Simulation summary

When trigonal ScInGa₂N₄ (P3m1) is calculated with mBEEF, the V/N is 13 Å3/atom.

We ran MS-B86bl on orthorhombic CuInTe₂ (Pmn2₁) (remark: doubtful: it includes the strain energy of another functional's geometry) and found that its energy relative to the I-42d phase is 46.55 meV per atom.

We ran SCAN+rVV10 on Ca2AlGaO5 (Cm) (remark: doubtful) and found that its hole effective mass (harmonic mean over directions) is 1.317 m_e.

We ran DFT-PBEsol on trigonal Nb₂Ta₂CN₃ (P3m1) (on the lattice of Nb2Mo2CN3) and found that its resistivity ρ at 300 K is 48 μΩ cm.

We ran HISS on monoclinic Cd₄Hg₂S₃Se₃ (Cm) and found that its calculated band gap is 1.6 eV.

We ran DFT-PBEsol on Pb2CdSeSTe (Cm) and found that its polycrystalline transverse sound velocity is 1.664 km s⁻¹ and its Θ_D (elastic) is 185.4 K.

We ran DFT (r2SCAN) on hexagonal SrAuSb (P-6m2) (+1.6% uniaxial strain along [11-20]) (remark: without LO-TO splitting) and found that its highest phonon wavenumber at q = 0 (without LO–TO splitting) is 147 1/cm.

When WGe (P213) (-3% uniaxial strain along [111]) is calculated with DFT-PBEsol, the lattice constant a is 4.931 Å, the mass density is 14.22 g/cm³, the avg. NN distance r_NN is 2.482 Å, the shortest Ge–neighbor distance in the first coordination shell is 2.444 Å, the longest Ge bond length in the first coordination shell is 3.104 Å and the average lateral strain is 0.866 %.

When tetragonal RuRhPt₂Al₄ (P4mm) is calculated with DFT-PBEsol (remark: without LO-TO splitting), the highest phonon wavenumber at q = 0 (without LO–TO splitting) is 404 1/cm.

When hexagonal close-packed Ti (-1% uniaxial strain along [0001]) is calculated with DFT (LDA), the V/N is 16 Å3/atom. In the lab, unstrained Ti (P63/mmc) shows a volume of 17.64 Å³/atom (diffraction).

We ran hybrid DFT (HSE06) on orthorhombic Sc₄InAlN₆ (Amm2) and found that its calculated band gap is 1.7 eV.

When Sc2AlN3 (I4/mmm) (+2.25% uniaxial strain along [001]) is calculated with QSGW, the calculated band gap is 1.8 eV.

We ran DFT (LDA) on trigonal In₂Ga₂As₃Sb (P3m1) (+0.5% biaxial strain in the (0001) plane) and found that its calculated band gap is 0.0 eV.

We ran r2SCAN+rVV10 on tetragonal In₂SnS (I-42d) and found that its V/N is 31 Å3/atom.

We ran DFT (LDA) on monoclinic MgIn₂Cl₄ (C2/m) and found that its lowest zone-centre optic mode frequency (negative when imaginary) is 38.68 1/cm.

We ran r2SCAN+D3(BJ)-ATM on BaCaBO3F (P-6) and found that its heat of formation is -3.3 eV/atom.

When cubic NaIn₂GaF₆ (Fm-3m) is calculated with MS1, the conduction-band effective mass is 0.49 m_e.

We ran ωB97X on Na2CuAg3Cl6 (C2) (-1.2% biaxial strain in the (100) plane) and found that its calculated band gap is 7.4 eV.

When monoclinic BaSrSn₂Te₄ (P2/m) is calculated with PET-OMAD-S (machine-learned potential), the V/N is 35 Å3/atom.

We ran MACE-MPA-0 (machine-learned potential) on cubic Y₃InO (Pm-3m) and found that its v_L (polycrystal) is 4.746 km s⁻¹, its polycrystalline transverse sound velocity is 2.808 km s⁻¹ and its Θ_D (elastic) is 328.3 K.

When rhombohedral InAl₆N₇ (R3m) (+0.5% uniaxial strain along [0001]) is calculated with hybrid DFT (HSE06), the calculated E_g (direct) is 2.475 eV.

We ran DFT-PBEsol on eta-AuSn₄ (Ccce) (+3% uniaxial strain along [100]) and found that its calculated band gap is 0.0 eV.

We ran DFT (r2SCAN) on trigonal CoAuCu (P3m1) (remark: without LO-TO splitting) and found that its highest phonon wavenumber at q = 0 (without LO–TO splitting) is 239 1/cm.

We ran DFT-PBEsol on Ge5Si3 (P-43m) and found that its calculated band gap is 0.3 eV.